When Ba3Ca3Bi2SbH3 [R32, no. 155] is calculated with r²SCAN, the volume is 29.2 Å³ per atom.
When Ti4PtZn [Cmmm] (on the lattice of Hf4PtZn) is calculated with HSE06, the lowest optical phonon at the zone centre (negative if imaginary) is -86.03 cm⁻¹.
We ran r2SCAN+SOC on Cs3RbAu2Sb2 [Pm, no. 6] and found that its theoretical smallest direct gap is 1.307 eV.
When Cd4SSeTe2 [R3m] (+0.5% biaxial strain in the (0001) plane) is calculated with r²SCAN, the energy relative to the unstrained cell is 0.377 meV/atom and the mean in-plane stress, positive in tension is 0.389 GPa.
When Sc3ZrCu2 [P4/mmm, no. 123] ((001) in-plane biaxial strain of -2.4%) is calculated with PBEsol, the density of states within about 0.2 eV of the Fermi level is 0.937 states/eV per atom, the energy relative to the unstrained cell is 10.03 meV/atom and the mean in-plane stress, positive in tension is -3.478 GPa.
We ran r²SCAN on CdScGaSe2Te2 [C2, no. 5] and found that its static dielectric constant is 10.3.
When Ni6Ga4AlIn [I4/mmm, no. 139] is calculated with HSE06, the theoretical band gap is 0.00 eV.
We ran r²SCAN on K2PF5 [I4mm] and found that its lowest optical phonon at the zone centre (negative if imaginary) is 72.56 cm⁻¹, its mean electronic relative permittivity is 2.107, its long-wavelength refractive index (mean over directions) is 1.452 and its birefringence (extraordinary less ordinary index) is -0.045.
When BaSrZn4O6 [C2/m, no. 12] is calculated with PBEsol, the static dielectric constant is 38.1.
When Na4GaICl4 [C2/m, no. 12] is calculated with PBEsol, the volume is 25.0 Å³ per atom.
When GaAlWO6 [P-31c, no. 163] (in the InAlWO6 lattice) is calculated with r2SCAN+D3(BJ) (remark: without LO-TO splitting), the highest zone-center phonon frequency is 770 cm⁻¹.
When CdS (F-43m) is measured, the volume is 24.81 Å³/atom (diffraction). We ran PBEsol+D3(BJ) on rock-salt cadmium(II) sulfide [Fm-3m, no. 225] and found that its volume is 18.9 Å³ per atom.
As measured, CuGaSe2 (I-42d) has a formation enthalpy of -316.6 kJ/mol. We ran r2SCAN+D3(BJ) on CuAu-ordered copper gallium selenide (remark: doubtful: it includes the strain energy of another functional's geometry) and found that its formation energy is -0.55 eV per atom.
We ran SevenNet-l3i5 (machine-learned potential) on MnAg2 [P4/nmm, no. 129] (in the TiAg2 lattice) (remark: without LO-TO splitting) and found that its highest zone-center phonon frequency is 253 cm⁻¹.
We ran r²SCAN on Li2TaNbO4 [P-3m1, no. 164] (superlattice with a 2 + 2 repeat) and found that its formation energy is -2.65 eV per atom.
When LaYO4 [P1] (+3% biaxial strain in the (010) plane) is calculated with PBEsol (remark: without LO-TO splitting), the highest zone-center phonon frequency is 851 cm⁻¹.
When Zn2SnSiN4 [I-4, no. 82] ((001) in-plane biaxial strain of +1%) is calculated with r2SCAN+D3(BJ), the volume is 11.7 Å³ per atom.
When Na2CsNbO4 [I-42m, no. 121] is calculated with PBEsol, the volume is 17.7 Å³ per atom.
We ran r²SCAN on Mg4BeCdTe6 [Cm, no. 8] and found that its mean electron effective mass is 0.19 electron masses.
We ran r²SCAN on NbCo2Zn [Fm-3m, no. 225] ((001) biaxial strain, ε_∥ = +2.4%, ε_⊥ = 0) and found that its density of states within about 0.2 eV of the Fermi level is 0.549 states/eV per atom, its mean Fermi velocity is 2.868 10⁵ m/s, its spin polarisation near the Fermi level is 42.25 %, its largest spin moment on one atom is 0.874 μB, its energy relative to the unstrained cell is 18.48 meV/atom and its mean in-plane stress, positive in tension is 9.123 GPa.
We ran r²SCAN on Zr2N2O [I4/mmm, no. 139] and found that its theoretical smallest direct gap is 2.388 eV.
We ran HSE06 on B3GaAlSb5 [R3m, no. 160] and found that its theoretical band gap is 0.32 eV.
When SrCaSe4 [P2/c] is calculated with PBEsol, the volume is 27.5 Å³ per atom.
When BeCd2O3 [Imm2, no. 44] is calculated with PBEsol (remark: doubtful), the hole mass (harmonic mean over directions) is 0.317 m_e.
When silver tetrachloroaurate (AgAuCl4) [C2/c, no. 15] is calculated with LDA, the theoretical band gap is 0.00 eV.
Measurements on unstrained Y2O3 (bixbyite, Ia-3) find a density of 5.04 g/cm³. We ran r²SCAN on A-type yttrium(III) oxide [P-3m1, no. 164] ((0001) in-plane biaxial strain of +1.6%) and found that its lattice constant a is 3.714 Å, its lattice constant c is 5.743 Å, its density is 5.465 g/cm³, its mean distance to the nearest neighbour is 2.293 Å, its shortest distance from Y to its first shell of neighbours is 2.222 Å and its longest distance from Y to its first shell of neighbours is 2.579 Å.
We ran GLLB-SC on Ba2ZnP2 [Ibam, no. 72] and found that its theoretical band gap is 1.72 eV.
We ran PET-OMAD-S (machine-learned potential) on La2AsSe [P4/mmm, no. 123] and found that its bulk modulus is 73 GPa.
We ran HSE06 on AlBAs2 [R3m, no. 160] (under uniaxial strain of -2% in the [1-100] direction) and found that its volume is 17.9 Å³ per atom.
When Sc2NiGa [P4/mmm, no. 123] is calculated with MACE-MPA-0 (machine-learned potential), the volume is 17.4 Å³ per atom.
We ran rVV10 on InGaSe2 [R3m, no. 160] and found that its lowest optical phonon at the zone centre (negative if imaginary) is 18.99 cm⁻¹.
We ran TPSSh on Cd2Zn2STe2Se [Pm] and found that its theoretical smallest direct gap is 0.938 eV.